Computed values

[MACE-MPA-0 (machine-learned potential)] tetragonal ordered Ta0.5Nb0.5Co3 (P4/mmm), (001) in-plane biaxial strain of -1.6%: energy relative to the unstrained cell = 6.792 meV/atom, mean in-plane stress, positive in tension = -5.690 GPa
[vdW-DF] orthorhombic ordered Ge0.25Si0.75C (Pmm2) (remark: doubtful: it includes the strain energy of another functional's geometry): formation energy = 0.5 eV/atom
[PET-OMat-S (machine-learned potential)] Ir4Pd4GeSi7 (Pm): formation energy = -0.6 eV/atom
[r2SCAN] AlI3 (aluminum triiodide), ultrathin sheet, under an in-plane biaxial strain of +3%: calculated smallest direct gap = 3.005 eV
[r2SCAN] cubic perovskite thallium manganese trifluoride, +2.25% uniaxial deformation along [001], cell otherwise fixed: largest spin moment on one atom = 4.584 μB, energy relative to the unstrained cell = 2.160 meV/atom, uniaxial stress, positive in tension = 2.482 GPa [expt.: unstrained TlMnF3 (Pm-3m): ordered moment = 4.9 μB (for Mn, neutron powder diffraction)]
[LDA] 1T-titanium(IV) selenide, +2% biaxial strain parallel to (0001), zero out-of-plane strain: mean Fermi velocity = 3.942 10⁵ m/s, energy relative to the unstrained cell = 6.075 meV/atom, mean in-plane stress, positive in tension = 2.919 GPa
[PBE+D3(BJ)] orthorhombic Nb1 S8 W3 (Pmm2), uniaxial [001] strain of +2.4%: longest distance from S to its first shell of neighbours = 2.472 Å, mean transverse strain = -0.356 %
[PBEsol] trigonal Cd1 Mg3 Se6 Zn2 (P3m1) (remark: without LO-TO splitting): highest zone-center phonon = 324 cm-1
[MACE-MPA-0+D3(BJ) (machine-learned potential)] tetragonal ordered Hf0.5Zr0.5O2 (P-4m2): volume = 11 Å³/atom
[PBEsol] B2 ScCu: volume = 17 Å³/atom [expt.: volume = 17.26 Å³/atom (diffraction)]
[PET-OMAD-S (machine-learned potential)] eta2-AlCu (C2/m), +3% biaxial strain in the (001) plane: energy relative to the unstrained cell = 14.95 meV/atom, mean in-plane stress, positive in tension = 5.609 GPa
[r2SCAN] trigonal Li2HfF6 (lithium hexafluorohafnate) (P-31m) (remark: doubtful): hole mass (harmonic mean over directions) = 2.159 m_e